DFT results

MgZnO2 [P3m1], at 6 GPa / HSE06@PBE / calculated lowest direct bandgap: 3.740 eV; vs experimental value: MgZnO2 (alloy, P63mc): band gap = 4.5 eV (film)
cubic inverse perovskite Ba3NSb / r2SCAN (remark: without LO-TO splitting) / highest phonon wavenumber at q = 0 (without LO–TO splitting): 110 cm^-1